When a carbon substitutional on nitrogen in delta′-dititanium nitride (with 10% carbon) is calculated with LDA, the electronic DOS in a window of about ±0.4 eV centered on the Fermi energy is 0.463 states/eV per atom.
We ran rev-vdW-DF2 on a neutral germanium interstitial in Si2CGe (#25) (supercell size: 32 atoms, reference: pure elements) (remark: doubtful: it includes the strain energy of another functional's geometry) and found that its formation energy is 1.43 eV.
We ran MACE-MPA-0+D3(BJ) (machine-learned potential) on HfZrSiGeO8 (I-4) and found that its c44 is 78.42 GPa, its maximum zone-centre vibrational frequency of the computational cell is 806.7 cm⁻¹, its enthalpy of mixing ΔH_mix from the I-4 end members HfZrGe2O8 and HfZrSi2O8 is 3.657 meV atom⁻¹, its Hill-averaged Poisson ratio is 0.316, its longitudinal wave velocity of the polycrystalline aggregate is 7.261 km/s and its transverse wave speed c_T in a polycrystalline solid is 3.770 km/s.
When chalcopyrite cadmium germanium phosphide is calculated with PBEsol+D3, the volume is 22.0 Å^3/atom. When it is measured, the volume is 22.15 Å³/atom (diffraction).
When a neutral aluminum-site vacancy (site 1 of 3) in GaAlN2 (#8) (supercell of 36 atoms) is calculated with GGA-PBE, the cell spin magnetic moment is 3 μB and the highest spin moment of any atom is 0.438 μB.
We ran GGA-PBEsol on the (010) surface of CoMnP2 (Pmn21) (5.1 Å film) (remark: doubtful) and found that its WF is 4.95 eV.
We ran r²SCAN on SnGeSeTe (#6) (remark: doubtful: it includes the strain energy of another functional's geometry) and found that its formation energy per atom is -0.19 eV/atom.
When Cu2Ga2Se3S (I4/mmm) is calculated with GGA-PBE (remark: doubtful: it includes the strain energy of another functional's geometry), the formation energy per atom is -0.23 eV/atom.
We ran GGA-PBE on the (001) surface of CdSe (Fm-3m) (14.3 Å film) and found that its WF is 5.08 eV.
We ran GGA-PBE on YInSc5N7 (#8) and found that its hole effective mass m_h* harmonically averaged over directions is 0.456 m_e.
When a neutral N vacancy (site 8 of 8) in GeSi5N8 (Pm) (28-atom cell) is calculated with GGA-PBEsol, the mean outward relaxation of the nearest neighbours around the defect is -0.046 Å and the largest host-atom relaxation distance is 0.054 Å.
We ran WC on a ZrWC2(11-20) slab (#187) (thickness t = 4.6 Å) and found that its WF is 3.23 eV.